crystal; symmetry; measured; method; result
CoReP; Pnma, #62; -; PBE; V/N 11.9 A^3/atom
AgLiF5; P4/n, #85; -; r2SCAN; formation energy -1.63 eV atom⁻¹
FeSr4OS4; P63mc, #186; -; r2SCAN; magnetization M 0.00 μ_B/atom
B2 thallium(I) chloride; -; -; HSE06+D3; magnetization M 0.00 μ_B/atom
V3Co2O10; C2, #5; -; r2SCAN; "highest magnetic moment on any atom 2.32 Bohr magnetons; magnetic polarization J 0.25 T"
ScAgSe2; R-3m, #166; -; HSE06; computed band gap Eg 1.88 eV
CsSbS2; C2/c, #15; -; HSE06; computed minimum direct band gap 2.62 eV
Ti3NiS6; P-31c, #163; volume = 16.95 Å³/atom (diffraction); r2SCAN; V/N 17.1 A^3/atom